crystal	space group	case	functional	result	observed
Au₃GaSb₂	P-62m	-	r2SCAN+rVV10	average 700–1350 nm optical absorption per particle volume for a small spherical nanoparticle in water 2.9 μm² per μm³; average 400–700 nm optical absorption per particle volume for a small spherical nanoparticle in water 14.4 μm² per μm³	-
ThAlSiC₂	P3m1	wavelength: 633, thickness: 10	r2SCAN, for the best-conducting or the mean polarisation	energy of the first plasmon for the polarisation of highest conductivity or averaged over polarisations 17.36 eV	-
Pb2InSe2Cl	P3m1	-	r2SCAN with spin-orbit coupling	valence-band-edge Rashba constant calculated with r²SCAN 1.38 eV Å; valence-band-edge valley splitting calculated with r²SCAN 0.000 meV	-
SrCu₂O₃	Cmmm	-	vdW-DF-cx	crystallographic density Dx 5.56 g cm⁻³; formation energy ΔEcp relative to the most competing phases 26 meV per atom	-
SrOsRhP₂	P3₂21	-	DFT (PBEsol)	fully quasi-harmonic average linear thermal expansivity at 300 K using the PBEsol functional 7.2 ×10⁻⁶ K⁻¹; fraction of the positive thermal expansion canceled by negative-Grüneisen modes at 300 K (PBEsol) 0.0 %	-
Li₄ThGe₂	R-3m	-	DFT (r2SCAN)	average volume per atom 18.8 Å^3/atom	-
Sn₂(BF₄)Cl₃	P31m	-	vdW-DF2	average volume per atom 20.7 Å^3/atom	-
NiAs-type lanthanum monoiodide	-	-	DFT (r2SCAN)	α²F-weighted log-average phonon energy from r2SCAN 9.6 meV; λ⟨ω²⟩ (r2SCAN) 24 meV²	-
Ni3Ti-type TiPd₃	-	-	PBEsol, at 300 K with vibrations	mean atomic volume at T = 300 K from the PBEsol functional with lattice vibrations 14.61 Å^3/atom	TiPd3 (Pm-3m): volume 13.94 Å³/atom (diffraction)
Li₆BeO₄	C2/c	-	DFT (r2SCAN)	net spin moment 0.00 μB/atom	-
LiLuPd₂	P4/mmm	-	phonons alone in PBEsol, at 300 K	electron MFP at 300 K 23.4 nm	-
CaYSi4	I-4m2	-	anisotropic Eliashberg theory in r2SCAN	anisotropic Eliashberg Tc (r2SCAN) 2.6 K	-